{"compound": "lead niobium tin oxide (Pb2NbSnO6)", "space_group": "P4/mmm, #123", "method": "PET-OMAD-S (machine-learned potential)", "average volume per atom [Å³ per atom]": 13.5}
{"compound": "lead-tin yellow type I (Pb2SnO4)", "space_group": "P42/mbc, #135", "system": "at 6 GPa", "method": "GGA-PBE", "average volume per atom [Å³ per atom]": 16.7}
{"compound": "intermetallic CoCuAl", "space_group": "F-43m, #216", "method": "LDA", "remark": "doubtful", "formation energy from the elements [eV per atom]": 0.20}
{"compound": "Cd2TeSe", "space_group": "P-4m2, #115", "method": "HSE06", "theoretical minimum direct band gap [eV]": 1.266}
{"compound": "MnP-type nickel monosilicide", "system": "-1.5% biaxial strain in the (001) plane, other dimensions held", "method": "GGA-PBEsol", "near-Fermi-level density of states (DOS, window half-width ≈ 0.2 eV) [states/eV per atom]": 0.242, "strain energy [meV atom⁻¹]": 8.019, "⟨σ∥⟩ (tension positive) [GPa]": -7.331}
{"compound": "titanium bismuth aluminum oxide (TiBi2AlO6)", "space_group": "R-3, #148", "system": "-1.2% biaxial strain in the (0001) plane", "method": "PET-OMat-S (machine-learned potential)", "strain energy [meV atom⁻¹]": 2.998, "⟨σ∥⟩ (tension positive) [GPa]": -3.215}
{"compound": "potassium neodymium telluride (KNdTe2)", "space_group": "R-3m, #166", "method": "WC", "near-Fermi-level density of states (DOS, window half-width ≈ 0.2 eV) [states/eV per atom]": 3.986, "average vF [10⁵ m/s]": 0.264, "DOS spin polarization near EF [%]": 100, "largest local magnetic moment (spin contribution) [μ_B]": 3.207}
{"compound": "GaB4N3P2", "space_group": "R3m", "method": "GFN1-xTB (tight binding)", "average electron effective mass [m_e]": 0.48}
{"compound": "cobalt nickel silicide (CoNiSi4)", "space_group": "R-3m, #166", "method": "PBE+D2", "near-Fermi-level density of states (DOS, window half-width ≈ 0.2 eV) [states/eV per atom]": 0.180}
{"compound": "beta-Si3N4", "space_group": "P63/m", "system": "+2% uniaxial strain along [1-100]", "method": "GFN1-xTB (tight binding)", "strain energy [meV atom⁻¹]": 3.292, "uniaxial stress (tension positive) [GPa]": 4.719}
{"compound": "magnesium cadmium telluride (MgCd2Te3)", "space_group": "P63mc, #186", "method": "PET-OMAD-S+D3(BJ) (machine-learned potential)", "average volume per atom [Å³ per atom]": 32.7}
{"compound": "hafnium titanate (HfTiO4)", "space_group": "C2, #5", "system": "+2% biaxial strain in the (001) plane", "method": "GGA-PBEsol", "strain energy [meV atom⁻¹]": 6.701, "⟨σ∥⟩ (tension positive) [GPa]": 4.391}
{"compound": "antimony selenide (Sb2Se3)", "space_group": "Pnma, #62", "system": "-0.75% uniaxial strain along [010]", "method": "GLLB-SC", "harmonic average of the effective mass of holes over crystal directions [m_e]": 0.495}
{"compound": "bcc nickel", "system": "at 4.5 GPa", "method": "GGA-PBEsol", "remark": "doubtful", "near-Fermi-level density of states (DOS, window half-width ≈ 0.2 eV) [states/eV per atom]": 1.805, "DOS spin polarization near EF [%]": -49.75}
{"compound": "Mg2AsBr", "space_group": "R3m, #160", "method": "GGA-PBE", "GH [GPa]": 9.38, "Young's modulus E in the Hill approximation [GPa]": 24.53, "elastic tensor component C11 [GPa]": 57.92, "elastic tensor component C12 [GPa]": 32.40, "elastic tensor component C13 [GPa]": 8.97}
{"compound": "Cd3Be3S5Se", "space_group": "P3m1", "system": "+2% uniaxial strain along [0001]", "method": "GGA-PBEsol", "average volume per atom [Å³ per atom]": 19.8}
{"compound": "cubic strontium stannate", "method": "PBEsol+D3(BJ)", "formation energy from the elements [eV per atom]": -2.39}
{"compound": "yttrium scandium aluminum nitride (YScAlN3)", "space_group": "P3m1, #156", "method": "r2SCAN0", "theoretical minimum direct band gap [eV]": 3.621}
{"compound": "molybdenum niobium silicide (MoNbSi4)", "space_group": "Amm2, #38", "method": "GGA-PBEsol", "near-Fermi-level density of states (DOS, window half-width ≈ 0.2 eV) [states/eV per atom]": 0.597}
{"compound": "NaBr", "space_group": "F-43m", "method": "GGA-PBE", "remark": "without LO-TO splitting", "highest-frequency Γ mode without LO–TO splitting [cm⁻¹]": 153, "experiment": "NaBr (Fm-3m): highest zone-centre phonon 135 cm⁻¹ (film, far-infrared transmission)"}
{"compound": "NaLaHf2O6", "space_group": "P4/mmm", "system": "on the lattice of NaLaTi2O6", "method": "GGA-PBE", "average nearest-neighbor distance ⟨dNN⟩ [angstrom]": 2.101, "⟨dNN⟩ (Hf site, 6-fold coordination) [angstrom]": 1.969}
{"compound": "super-tetragonal bismuth ferrite", "method": "HSE06", "largest local magnetic moment (spin contribution) [μ_B]": 4.086, "experiment": "BiFeO3 (rhombohedrally distorted perovskite, R3c): ordered moment 4.11 μB (single crystal, for Fe)"}
{"compound": "TlBiCr2O6", "space_group": "Pmm2", "method": "r²SCAN", "ρ_calc [g/cm3]": 7.870, "average nearest-neighbor distance ⟨dNN⟩ [angstrom]": 1.967, "lattice parameter along the a axis [angstrom]": 3.589, "unit-cell edge length b [angstrom]": 7.607, "cell parameter along the c axis [angstrom]": 4.740, "⟨dNN⟩ (Cr site, 6-fold coordination) [angstrom]": 2.083}
{"compound": "In3As2Sb", "space_group": "P2/m", "method": "r²SCAN", "near-Fermi-level density of states (DOS, window half-width ≈ 0.4 eV) [states/eV per atom]": 0.485}
{"compound": "WMoS2Te2", "space_group": "P-6m2, #187", "method": "PBE+D3(BJ)", "lattice parameter along the a axis [angstrom]": 3.302, "cell parameter along the c axis [angstrom]": 12.95, "ρ_calc [g/cm3]": 8.132, "average nearest-neighbor distance ⟨dNN⟩ [angstrom]": 2.563, "minimum first-shell distance around Mo [angstrom]": 2.685, "longest Mo–neighbour distance in the first coordination sphere [angstrom]": 2.685}
{"compound": "Cs5Cl4I", "space_group": "P4/mmm", "method": "GGA-PBE", "GH [GPa]": 4.36, "Young's modulus E in the Hill approximation [GPa]": 11.31, "elastic tensor component C11 [GPa]": 16.11, "elastic tensor component C12 [GPa]": 6.58, "elastic tensor component C13 [GPa]": 3.70}
{"compound": "ZrSi7C5Ge3", "space_group": "Pm", "method": "LAK", "remark": "doubtful: it includes the strain energy of another functional's geometry", "formation energy from the elements [eV per atom]": 0.19}
{"compound": "Ba2Mn3As2O2", "space_group": "I-4m2, #119", "system": "-3% uniaxial strain along [110], other dimensions held", "method": "GGA-PBE", "theoretical energy gap [eV]": 0.00}
{"compound": "GeSi3O8", "space_group": "C2/m, #12", "system": "-1.5% biaxial strain in the (100) plane", "method": "SevenNet-l3i5 (machine-learned potential)", "strain energy [meV atom⁻¹]": 5.941, "⟨σ∥⟩ (tension positive) [GPa]": -7.533}
{"compound": "CsSbP2O8", "space_group": "P-3, #147", "system": "+0.8% uniaxial strain along [0001]", "method": "GGA-PBEsol", "remark": "without LO-TO splitting", "highest-frequency Γ mode without LO–TO splitting [cm⁻¹]": 1220}
{"compound": "KNi2Se2", "space_group": "I4/mmm", "system": "+2% biaxial strain in the (001) plane, other dimensions held", "method": "GGA-PBEsol", "near-Fermi-level density of states (DOS, window half-width ≈ 0.2 eV) [states/eV per atom]": 1.121, "strain energy [meV atom⁻¹]": 5.572, "⟨σ∥⟩ (tension positive) [GPa]": 2.112}
{"compound": "K3NaS2O8", "space_group": "P-3m1", "system": "+2.4% biaxial strain in the (10-10) plane, other dimensions held", "method": "optB88-vdW", "theoretical energy gap [eV]": 5.13}